Calculated properties

TaTi₃Si₄ [No. 47]
functional: PET-OMat-S (machine-learned potential)
bulk modulus: 141 GPa

ScIn₃Al₂N₆ [No. 8], neutral point defect Al_{In} (site 3 of 3), 36-atom supercell, elemental reference states
functional: PET-OMat-S+D3(BJ) (machine-learned potential)
E_form: -2.48 eV

Sc₄AlInN₆ [No. 12]
functional: DFT (PBE)
remark: doubtful
relative permittivity ε_r (electronic contribution, averaged over directions): 9.233
n_avg (long-wavelength limit, mean over directions): 3.039

SnGe [No. 166], (0001)-oriented surface, H-terminated 21.5 Å slab
functional: DFT (PBE)
density of states within about 0.2 eV of the Fermi energy: 0.032 states/eV per atom
surface energy referenced to the bulk and molecular H₂: 0.414 J/m²

MnP-type CrP, (010)-oriented surface, 9.1 Å thick layer
functional: DFT (PBE)
remark: doubtful
density of states within about 0.2 eV of the Fermi energy: 0.921 states/eV per atom

CdO, film, in (001) orientation,, approximately 7 Å thick
functional: DFT (PBEsol)
remark: doubtful
density of states within about 0.2 eV of the Fermi energy: 0.068 states/eV per atom

Hf₂ZrTi₂N₅ [No. 12], point defect Nb_{Ti}, site fraction 1/6
functional: PET-MAD-S 1.6 (machine-learned potential)
substitution energy: 1.47 eV

Sn₂S₃Se [No. 26], nanosheet, 1-layer-thick film
functional: revTPSS
remark: doubtful
EA: 5.31 eV

zincite (ZnO), (10-10)-oriented surface, 8.4 Å thick layer
functional: DFT-LDA
E_vac − E_VBM: 6.17 eV
observed: ionisation energy 7.82 eV ((10-10) face)

WSTe [No. 160], nanosheet, 1-layer-thick film
functional: HSE06 hybrid DFT
remark: doubtful
E_vac − E_VBM: 6.13 eV

NaAuPb [No. 69]
functional: DFT (PBEsol)
formation energy per atom: -0.20 eV/atom

Hf2Zr3N5 [C2/m]
functional: DFT (PBEsol)
remark: without LO-TO splitting
ω_max(Γ): 522 cm⁻¹

SnSi2Ge3 [Pmn21]
functional: PET-OMAD-S (machine-learned potential)
formation energy per atom: 0.05 eV/atom

HfZrSn₂O₈ [No. 16]
functional: DFT (PBE)
remark: doubtful
hole eff. mass (directional harmonic avg.): 1.727 mₑ

GaAl₂N₃ [No. 8]
functional: HSE06@PBE
theoretical band gap E_g: 4.66 eV
observed: GaAl2N3 (alloy, P63mc): band gap 4.87 eV (film, optical transmittance and reflectance)

ZrMoTe₈ [No. 89]
functional: DFT (PBEsol)
remark: without LO-TO splitting
ω_max(Γ): 220 cm⁻¹

PtNiSi₂ [No. 26], (010)-oriented surface, 5.7 Å thick layer
functional: DFT (PBE)
remark: doubtful: it includes the strain energy of another functional's geometry
surface energy: 2.05 J/m²

InAlN₂ [No. 31], (100)-oriented surface, 9.9 Å thick layer
functional: DFT (PBEsol)
surface energy: 1.59 J/m²

calcite-type InBO3 [R-3c]
functional: r2SCAN meta-GGA
a-axis length: 4.841 Å
c lattice constant: 15.51 Å
observed: a = 4.822, c = 15.438 Å (296 K, diffraction)

Bi₃SbS₃Te₃, nanosheet
functional: HSE06@PBE
remark: doubtful
EA: 4.71 eV

YNi5 [P6/mmm]
functional: DFT (PBEsol)
a-axis length: 4.812 Å
c lattice constant: 3.902 Å
mass density: 8.117 g/cc
average nearest-neighbour interatomic distance: 2.459 Å
average distance d_avg from Ni to the 6 nearest atoms: 2.397 Å
observed: a = 4.883, c = 3.967 Å (hexagonal), density 7.76 g/cm³ (CaCu5 type, X-ray density from lattice constants)

MnAs [No. 62], (100)-oriented surface, 5.4 Å thick layer
functional: DFT (PBE)
density of states within about 0.2 eV of the Fermi energy: 0.667 states/eV per atom
degree of spin polarisation around E_F: -19.31 %
largest local spin magnetic moment μ_spin: 3.076 Bohr magnetons

Sn3CGe2 [P3m1], (11-20) surface, 8.1 Å film
functional: PET-OMat-S (machine-learned potential)
surface energy: 0.45 J/m²

Mg3ZnO4 [P3m1]
functional: DFT-LDA
theoretical band gap E_g: 2.18 eV